First-principles data

1. Bi2S3 (space group P21/m): DFT (r2SCAN) ΔHf -0.4 eV per atom [measured: Bi2S3 (Pnma): formation enthalpy -143.1 kJ/mol (298 K, tabulated standard enthalpy of formation)]
2. EuHO (space group P4/nmm): DFT-PBEsol PBEsol bandgap without the f bands for the valence state in the Hubbard-I approximation 1.7 eV
3. Li3CrF6 (space group P-4n2): PBEsol+DMFT at 600 K, paramagnetic maximum DMFT instantaneous local moment √⟨m_z²⟩ 3.02 Bohr magnetons, largest persistent on-site moment along one axis in the paramagnetic DMFT solution 2.9 Bohr magnetons, paramagnetic bandgap Eg calculated with DMFT 5.1 eV
4. La2TeI2 (space group R-3m): rev-vdW-DF2 ΔHf -1.5 eV per atom
5. BiTeI (space group P3m1): hybrid DFT (HSE06) theoretical energy band gap 1.6 eV [measured: optical gap 0.45 eV (295 K, indirect edge, includes participating phonon energy, absorption edge)]
6. SrCaCo2O5 (space group Pmc21): a test of r²SCAN's magnetic order (no splitting calculated) mean altermagnetic spin-splitting energy calculated with the HSE06 hybrid functional 0.000 eV
7. Y2ZnGe (space group Amm2): DFT (r2SCAN) maximum atomic magnetic moment μ_max 0.16 Bohr magnetons, saturation magnetization 0.10 T, Fermi-level spin polarization magnitude 24 %, FM stabilisation energy against the most favourable competing order 25 meV per magnetic atom
8. Cs2TlBr3 (space group C2/m): DFT-PBE ΔHf -1.5 eV per atom
9. KH2PO4 (space group Cc): DFT (r2SCAN) theoretical energy band gap 6.2 eV [measured: KH2PO4 (tetragonal paraelectric, I-42d): band gap 7.6 eV]
10. ThZr5Pt3 (space group Fmm2): DFT (r2SCAN) ΔHf -0.8 eV per atom
11. Ni4CoO4(PO4) (space group I-4m2), element: Co: PBEsol+U+V (U and V by linear response) largest magnetic moment on any atom calculated with PBEsol+U+V 2.76 Bohr magnetons
12. HfPt5As (space group P4/mmm): DFT (r2SCAN) ρ_calc 17.62 g/cm³, energy relative to competing phases 30 meV per atom, E_coh 6.15 eV per atom, total density of states (TDOS) at EF 0.37 per eV per atom
13. Tl3VO4 (space group Imm2): DFT (r2SCAN) volume 20 Å^3/atom
14. Ra (space group Im-3m): DFT (r2SCAN) ΔHf 0.0 eV per atom
15. RbClO4 (space group P21/m): PBE0 PBE0 band gap 8.56 eV
16. Cs2CuGaCl6 (space group Fm-3m): hybrid DFT (HSE06) theoretical energy band gap 1.1 eV